Simulation summary

Formula & Symmetry & Case & Method & Remark & Result & expt. \\
\hline
SnGe2Te3 & P-3m1, #164 & - & DFT (PBE) & doubtful: the gap is so narrow that the bands may be inverted & hole mass (harmonic mean over directions) 0.031 m_e & - \\
ordered In0.5Ga0.5AlO3 & R3, #146 & +0.8% uniaxial strain along [0001] & SevenNet-l3i5 (machine-learned potential) & - & energy relative to the unstrained cell 0.545 meV/atom; uniaxial stress, positive in tension 2.167 GPa & - \\
HgGe2Br6 & P-3m1 & - & vdW-DF & - & formation energy -1.04 eV/atom & - \\
RuNi2Ga & Fm-3m, #225 & - & DFT (PBEsol) & - & magnetic moment 0.29 μB/atom & - \\
Sc5InN6 & P2/m & - & DFT (PBE) & doubtful & static dielectric constant 57.2 & - \\
Sn3Ge8Si3 & Cm & +0.75% uniaxial strain along [001] & GFN1-xTB (tight binding) & - & energy relative to the unstrained cell 0.340 meV/atom; uniaxial stress, positive in tension 0.471 GPa & - \\
wurtzite AlAs & P63mc & - & DFT (PBE) & - & lattice constant a 4.045 Å; lattice constant c 6.647 Å; density 3.593 g/cm³; mean distance to the nearest neighbour 2.480 Å & AlAs (F-43m): density 3.7 g/cm³ \\
diplatinum silicide (Pt2Si) & I4/mmm, #139 & +0.8% biaxial strain in the (110) plane & DFT (PBE) & - & lattice constant a 3.976 Å; lattice constant c 6.068 Å; density 14.48 g/cm³; mean distance to the nearest neighbour 2.501 Å; shortest distance from Si to its first shell of neighbours 2.501 Å; longest distance from Si to its first shell of neighbours 2.501 Å & unstrained Pt2Si (I4/mmm): a = 3.933, c = 5.91 Å, density 16.268 g/cm³ (X-ray) \\